DFT results

LaTiPt2Al (I-4m2)
functional: GGA-PBEsol
resistivity–mean free path product in the basal plane: 12.80 10⁻¹⁶ Ω m²
out-of-plane (c-axis) ρλ product: 43.64 10⁻¹⁶ Ω m²
Voigt-Reuss-Hill Poisson ratio ν_VRH: 0.401
longitudinal sound speed in the polycrystalline material: 4.075 km s⁻¹
polycrystalline shear wave velocity: 1.659 km s⁻¹
Debye temperature (elastic): 207.4 K

germanium oxide (I-4m2)
functional: r²SCAN+D3(BJ)
remark: without LO-TO splitting
maximum zone-center phonon frequency (no LO-TO splitting): 953 1/cm
experimental value: GeO2 (rutile-type, P42/mnm): highest zone-centre phonon 873 cm⁻¹ (300 K, micro-Raman spectroscopy)

HfTa2Nb3C6 (P4/mmm)
functional: GGA-PBEsol
formation energy: -0.72 eV atom⁻¹

ordered Cd0.5Hg0.25Zn0.25Te (P3m1), under +6.75% shear between [0001] and [11-20]
functional: HSE
calculated E_g (direct): 0.933 eV
E(ε) − E(0): 6.614 meV per atom
σ_shear: 0.926 GPa

HfTiInN (P-3m1)
functional: HSE
volume per atom: 15.5 A^3/atom

NBT (Imm2)
functional: r²SCAN
remark: doubtful
average nearest-neighbor distance ⟨d_NN⟩: 1.981 Å

ScAuAg2 (I4/mmm)
functional: optB88-vdW
density of electronic states g(E) within roughly 0.2 eV on either side of the Fermi level: 0.449 states/eV per atom
average v_F: 4.984 10⁵ m/s

V3Mo2 (R-3m), pressure: 6 GPa
functional: r²SCAN
calculated E_gap: 0.00 eV